According to DFT-PBE, Ta3NbCo8 [R3m] (+1.5% biaxial strain in the (0001) plane) has an ε⊥ (normal to the (0001) plane) of -1.028 %. At the DFT (LDA) level, Ca₂AsCl [P3m1, no. 156] (remark: doubtful: it includes the strain energy of another functional's geometry) shows a formation energy of -1.75 eV atom⁻¹. According to DFT-PBE, AlMoC [P31m] has an electronic DOS in a window of about ±0.2 eV centered on the Fermi energy of 0.650 states/eV per atom. According to PW91, a two-dimensional (2D) nanosheet of titanium(III) oxide chloride has a work function Φ of 5.23 eV. According to DFT-PBEsol, CdZn₂In₂O₆ (cadmium zinc indium oxide) [R3m, no. 160] (remark: doubtful: it includes the strain energy of another functional's geometry) has a formation energy of -1.41 eV atom⁻¹. At the MACE-MPA-0+D3(BJ) (machine-learned potential) level, Hf4S7Se [P3m1] (-2.25% biaxial strain in the (0001) plane, other dimensions held) shows a ΔE vs. the undeformed cell of 13.15 meV/atom and a ⟨σ∥⟩ (tension positive) of -4.508 GPa. At the AM05 level, WGeSi [Amm2, no. 38] (uniaxial ε_[010] = +2%, ε⊥ = 0) (remark: doubtful) shows an electronic DOS in a window of about ±0.4 eV centered on the Fermi energy of 0.181 states/eV per atom. At the rSCAN level, Cr₂CGe MAX phase [P6₃/mmc, no. 194] shows an average volume per atom of 11.0 A^3/atom. At the SevenNet-0 (machine-learned potential) level, Ta5TiC6 [C2/m] (+1.2% biaxial strain in the (001) plane) shows an average volume per atom of 11.2 A^3/atom. In the lab, unstrained CaTiSiO5 (C2/c) shows a volume of 11.43 Å³/atom (diffraction). According to DFT (LDA), CaTiSiO5 [C2/c] (+1.5% biaxial strain in the (100) plane) has an average volume per atom of 11.4 A^3/atom. At the GW (G0W0@LDA) level, macedonite (lead titanium oxide) (biaxial ε∥ = +3%, (110) plane) shows a computed Eg (direct) of 3.855 eV. According to DFT-PBEsol, Ga₃PAsSb [Cm, no. 8] (remark: doubtful: it includes the strain energy of another functional's geometry) has a formation energy of -0.22 eV atom⁻¹. At the DFT-PBEsol level, ordered Mg₀.₇₅Hg₀.₂₅S₀.₂₅Te₀.₇₅ [Pmm2, no. 25] (uniaxial strain ∥ [100]: +0.5%) shows a longest S bond length in the first coordination shell of 2.638 Å and a mean lateral strain ε_lat of -0.173 %. According to DFT-PBEsol, HfTi3O8 [Cm] (+2% biaxial strain in the (100) plane, other dimensions held) has a conduction-band effective mass of 0.70 mₑ. According to AM05, B1 silver monobromide (biaxial ε∥ = -1%, (111) plane) has a ΔE vs. the undeformed cell of 0.234 meV/atom and a ⟨σ∥⟩ (tension positive) of -0.188 GPa. According to DFT-PBEsol, ZnHgSTe [Pmm2] (+1.5% shear strain between [100] and [001]) has a mean NN distance of 2.490 Å, a shortest S–X distance (X in the first shell) of 2.390 Å and a longest S bond length in the first coordination shell of 2.575 Å. According to rSCAN, rutile TiO2 [P42/mnm] has an energy relative to the P3121 phase of -129.3 meV/atom. In the lab, Ti3Al (P63/mmc) shows a volume of 16.72 Å³/atom (300 K, diffraction). At the MACE-MPA-0 (machine-learned potential) level, alpha2-trititanium aluminide shows an average volume per atom of 16.6 A^3/atom. At the rev-vdW-DF2 level, hexagonal tungsten monocarbide [P-6m2, no. 187] (shear strain of +2.4% between the [1-100] and [11-20] directions) shows a lowest zone-center optical phonon frequency (negative if imaginary) of 586.0 cm^-1. At the DFT (r2SCAN) level, 4H-carborundum ((0001) in-plane biaxial strain of +3.6%, no out-of-plane cell relaxation) shows a ΔE vs. the undeformed cell of 47.13 meV/atom and a ⟨σ∥⟩ (tension positive) of 19.28 GPa. At the DFT-PBE level, WMo₂Si₆ (tungsten molybdenum silicide) [C222, no. 21] (uniaxial strain ∥ [100]: +2%) shows a computed bandgap energy of 0.00 eV. At the DFT-PBE level, strontium titanium oxide [P4mm, no. 99] (biaxial ε∥ = +0.8%, (001) plane) (remark: doubtful) shows a hole eff. mass (directional harmonic avg.) of 1.214 mₑ. At the vdW-DF-C09 level, Sr₂TiSnO₆ (strontium titanium tin oxide) [Fm-3m, no. 225] (remark: doubtful) shows a hole eff. mass (directional harmonic avg.) of 1.121 mₑ. At the DFT (r2SCAN) level, vanadium(III) nitride [Fm-3m, no. 225] (remark: without LO-TO splitting) shows a highest-frequency Γ mode without LO–TO splitting of 384 cm^-1.